- Sr₄SbTe₂Cl (I4/mmm): r2SCAN meta-GGA hole effective mass (harmonic mean over directions) 0.501 m0
- YPt6Sb (P4/mmm): DFT (PBEsol) D(E) averaged from about 0.2 eV below to about 0.2 eV above E_F 0.417 states/eV per atom, Voigt–Reuss–Hill shear modulus 53.50 GPa, polycrystalline Young's modulus (Hill) 147.8 GPa, elastic stiffness constant C11 313.1 GPa, elastic stiffness constant C12 134.4 GPa, elastic stiffness constant C13 175.8 GPa
- WRu₂Ni (P4/mmm): r2SCAN meta-GGA a 3.819 Å, c lattice constant 3.645 Å, density 13.88 g/cc, nearest-neighbor distance averaged over all atoms 2.640 Å, average distance d_avg from Ru to the 12 nearest atoms 2.660 Å
- K2HfI6 (R-3): TASK hole effective mass (harmonic mean over directions) 0.697 m0
- Rb₂Zn₂OSe₂ (C2/m): HSE06+BSE index of refraction at 589 nm (excitons included) 2.442
- ZrNi₄Cu (F4̄3m): DFT-LDA calculated bandgap energy 0.00 eV
- Cs₂PbBr₂At₂ (I4/mmm), at 1.5 GPa: r2SCAN meta-GGA static dielectric constant ε_0 9.5
- rock-salt CaSe (Fm3̄m): SCAN+rVV10 calculated bandgap energy 2.49 eV; vs experiment: band gap 3.85 eV (NaCl type, single crystal, 2 K, indirect, X conduction band to Gamma valence band)
- 8H-ZnS (P6₃mc), at 12 GPa: DFT (PBEsol) (remark: without LO-TO splitting) ω_max(Γ) 397 1/cm; vs experiment: ZnS (F-43m) at ambient pressure: highest zone-centre phonon 276.9 cm⁻¹ (inelastic neutron scattering at room temperature)
- Mn₂Bi (P4/nmm): PBEsol+SOC (remark: not the ground state) D(E) averaged from about 0.2 eV below to about 0.2 eV above E_F 1.143 states/eV per atom, maximum atom-resolved spin moment 2.906 μB, maximum on-site orbital magnetic moment (absolute value) 0.042 μB
- LiScPb₂O₆ (R3), +0.8% uniaxial strain along [11-20]: MACE-MPA-0 (machine-learned potential) cell volume per atom 13.2 A^3/atom
- HfNb₃ (P4/mmm): HSE06 hybrid DFT Debye temperature Θ_D from the average sound velocity 214.3 K
- Lu₂BiAsO₈ (C2), -2.4% biaxial strain in the (001) plane: DFT (PBEsol) lowest optical-branch frequency at the BZ center (negative for an imaginary mode) 90.49 1/cm, average high-frequency dielectric constant 5.270, n_avg (long-wavelength limit, mean over directions) 2.296
- Cu₂SiS₃ (Imm2): r2SCAN meta-GGA cell volume per atom 17.4 A^3/atom
- NbCuNi₆ (Cmmm), -2% biaxial strain in the (001) plane: r2SCAN meta-GGA a 4.997 Å, unit-cell edge length b 6.863 Å, c lattice constant 5.206 Å, density 9.461 g/cc, nearest-neighbor distance averaged over all atoms 2.472 Å, minimum first-shell coordination distance d_min of Nb 2.498 Å
- Pt₄Pd₃In (I4/mmm): BEEF-vdW enthalpy of formation -0.21 eV/atom
- GaAl₅ (P3̄m1): r2SCAN meta-GGA ρ(300 K) 3.7 micro-ohm cm
- TiPdAu (I4mm): vdW-DF-cx lowest optical-branch frequency at the BZ center (negative for an imaginary mode) 136.0 1/cm
- ordered Fe₃Sn₀.₅Ge₀.₅ (P4/mmm): vdW-DF-cx+SOC calculated bandgap energy 0.00 eV
- CuInTe₂ (Cm): HSE06 hybrid DFT calculated bandgap energy 0.00 eV; vs experiment: CuInTe2 (I-42d): band gap 1.06 eV
- Cu₅Si (Cmmm): DFT (PBEsol) enthalpy of formation -0.08 eV/atom
- ordered Sr₀.₅Ca₀.₅AuAl (P3̄m1): r2SCAN+D3(BJ)-ATM+SOC D(E) averaged from about 0.2 eV below to about 0.2 eV above E_F 0.569 states/eV per atom
- Hg3ZnS2Te2 (Pmm2), -2.4% biaxial strain in the (001) plane: PET-OMat-S+D3(BJ) (machine-learned potential) cell volume per atom 28.1 A^3/atom
- LaTiAlGe₂ (I4̄m2): SCAN (remark: doubtful: it includes the strain energy of another functional's geometry) enthalpy of formation -0.69 eV/atom
- ZnHgSe2 (Cm), +2% uniaxial strain along [001]: LAK calculated min. direct gap 0.636 eV
- ScAgCr₂O₈ (I4̄m2): HSE06 hybrid DFT calculated bandgap energy 2.11 eV
- PdInSb (P3m1): r2SCAN meta-GGA enthalpy of formation -0.24 eV/atom
- SnS2 (R-3m), -0.8% biaxial strain in the (0001) plane: rVV10 strain-induced change in total energy 1.284 meV/atom, mean biaxial stress (tension positive) -1.103 GPa
- Sn₂GeSSe₅ (P3m1): DFT-LDA (remark: without LO-TO splitting) ω_max(Γ) 310 1/cm
- Y₂Mn₂FeCoGe₄ (C222): r2SCAN meta-GGA average distance d_avg from Co to the 4 nearest atoms 2.459 Å
- ordered Cs₁.₅Rb₀.₅NiO₂ (Amm2): HSE06 hybrid DFT net magnetization 0.40 Bohr magnetons per atom
- VPd2Au (P4/mmm): DFT (PBEsol) elastic stiffness constant C13 161.7 GPa, elastic stiffness constant C33 263.5 GPa, elastic stiffness constant C44 78.12 GPa, isotropically averaged Drude plasma energy 6.083 eV, unscreened plasma energy in the basal plane 6.539 eV, Drude plasma frequency for light polarized along c 5.050 eV